First-principles data

We ran PET-OMAD-S (machine-learned potential) on ordered Hf0.5Ti0.5N [P-6m2, no. 187] (remark: without LO-TO splitting) and found that its highest phonon wavenumber at q = 0 (without LO–TO splitting) is 680 cm-1.

When L12 ScAl3 [Pm-3m, no. 221] is calculated with PBE, the atomic volume is 17.3 Å3/atom.

When rubidium vanadium oxide (Rb4V2O5) [P2_1/c, no. 14] is calculated with PBE+U, the atomic volume is 20.1 Å3/atom.

Experimentally, AgCl (Fm-3m) has a volume of 21.33 Å³/atom (diffraction). We ran PBEsol on NaCl-type AgCl and found that its atomic volume is 20.2 Å3/atom.